Fe₃AlGe (R3̄m, rhombohedral) by r²SCAN (remark: doubtful) → atomic volume 13.7 Å3/atom
AlFeNi₂C (P4/mmm, tetragonal) by SevenNet-l3i5 (machine-learned potential) → Voigt–Reuss–Hill shear modulus 72.94 GPa, Young's modulus (Voigt–Reuss–Hill average) 197.4 GPa, C11 385.3 GPa, C12 101.7 GPa, C13 142.9 GPa, C33 500.1 GPa
tetragonal trizinc diphosphide, substitutional Ir on the Zn site (site 1 of 3), 1 out of 24 by HSE → computed largest energy gap near the Fermi level 0.253 eV, computed HOMO-LUMO energy gap ΔE_HL 0.000 eV [experimental value: undoped Zn3P2 (P42/nmc): band gap 1.5 eV (300 K, direct)]
ReCr₂O₆ (P4₂/mnm, tetragonal), (100) slab, 6.7-Å-thick slab by GGA-PBEsol → largest on-site spin moment 2.333 Bohr magnetons
Ca2TaPt3Ge4 (P-4m2), neutral Pt vacancy (5-fold site), 30-atom cell by r²SCAN+SOC → N(E) within ~0.4 eV of E_F 0.387 states/eV per atom
VTa₂NbC₄ (R3̄m, rhombohedral), (112̄0) slab, 6.2-Å-thick slab by HSE12 → WF 4.23 eV
Mg₃Sn₅O₈ (P4mm, tetragonal), substitutional Ga on the Sn site (site 1 of 4), 1 out of 10 by r²SCAN+rVV10 → lattice parameter along the a axis 5.439 angstrom, length of lattice vector c 8.876 angstrom, average nearest-neighbor distance at the 4-coordinate dopant site 2.043 angstrom, volume change per atom -0.949 %
CuTiGe (P63mc) by r²SCAN → lattice parameter along the a axis 4.091 angstrom, length of lattice vector c 5.935 angstrom
titanium disulphide (R3m, rhombohedral), freestanding sheet, layer count 5 by v2-sregTM (remark: doubtful: the gap is so narrow that the bands may be crossed or inverted) → computed E_g 0.13 eV [experimental value: TiS2 (P-3m1): band gap 1.0 eV (film, 1 layer, ARPES)]
TaSn₄Se₁₀ (P3̄m1, trigonal), substitutional Sb on the Sn site (site 2 of 2), 1 out of 12 by DFT-LDA → N(E) within ~0.4 eV of E_F 0.238 states/eV per atom
Mg3Zr3Sc (Cmcm) by PET-MAD-S 1.6 (machine-learned potential) → θ_D^el 244.4 K
Ti₈C₃N₅ (P1̄, triclinic), neutral N-on-C antisite (site 2 of 2), supercell of 32 atoms by GGA-PBEsol → N(E) within ~0.4 eV of E_F 0.345 states/eV per atom
W3Mo3Al2 (R32), neutral Mo vacancy, 32-atom cell, from the pure elements by HSE (remark: doubtful: it includes the strain energy of another functional's geometry) → formation enthalpy 4.02 eV
WMoS₂Te₂ (Pm, monoclinic), substitutional P on the Te site (site 2 of 4), 1 out of 8 by r²SCAN+rVV10 → lattice parameter along the a axis 5.766 angstrom, unit-cell parameter b 3.332 angstrom, length of lattice vector c 13.40 angstrom, average nearest-neighbor distance at the 3-coordinate dopant site 2.421 angstrom, volume change per atom -2.663 %
SrZn₂P₂ (P3̄m1, trigonal), (112̄0) slab, 6.1-Å-thick slab by HSE → computed direct gap E_g,dir 1.536 eV [experimental value: bulk SrZn2P2 (P-3m1): smallest direct gap 1.89 eV (powder, diffuse reflectance)]
RuS (P4/nmm), sheet, 1 layer by optB88-vdW → WF 4.95 eV